## GaPtOsMn (space group F-43m)
PBE results
remark: not the ground state
formation energy per atom: -0.17 eV/atom

## GeSb2Te4, sheet
r2SCAN results
theoretical smallest direct gap: 0.926 eV

## AuGaSSe (space group Cm), +0.5% biaxial strain in the (001) plane
r2SCAN+D3(BJ) results
volume: 22.4 A^3/atom

## Ti2Hf2C3N (space group R3m), 3 GPa
PBE results
cell parameter a: 3.164 Å
cell length c: 30.75 Å
crystal density: 9.394 g/cm³
nearest-neighbor distance averaged over all atoms: 2.206 Å
minimum distance from N to its nearest neighbors: 2.239 Å
longest N bond length in the first coordination shell: 2.257 Å

## HfSSe, two-dimensional crystal
HSE06 results
remark: doubtful
IP: 6.09 eV

## IrRu3 (space group Imm2), under biaxial strain of -1.6% in the (100) plane
LDA results
theoretical electronic band gap: 0.00 eV

## CuScS2 (space group P3m1), -1.6% uniaxial deformation along [0001]
MACE-MPA-0 (machine-learned potential) results
volume: 18.2 A^3/atom
experiment: unstrained CuScS2 (P3m1): volume 18.40 Å³/atom (diffraction)

## cesium lead fluoride (space group R3c)
PBEsol results
one-third of the trace of the high-frequency dielectric tensor: 3.019
long-wavelength index of refraction (isotropic average): 1.738
linear birefringence (e-ray index minus o-ray index): -0.004
experiment: CsPbF3 (Pm-3m): refractive index 1.599 (powder, at 589 nm, grain immersion)

## LiNbO3-type magnesium metasilicate
MACE-MPA-0 (machine-learned potential) results
remark: without LO-TO splitting
top zone-centre optical mode: 823 cm^-1
experiment: MgSiO3 (R-3): highest zone-centre phonon 802 cm⁻¹ (powder, 293 K, Raman spectroscopy)

## Si2GeO6 (space group C222), 20 GPa
GLLB-SC results
electron effective mass m*: 0.60 m_0

## GeHfO3 (space group I4/m), 0.5 GPa
PBE results
electron effective mass m*: 0.47 m_0

## Ni9Pt2Fe (space group Cmmm), under biaxial strain of +1.5% in the (001) plane
EAM (force field) results
volume: 11.3 A^3/atom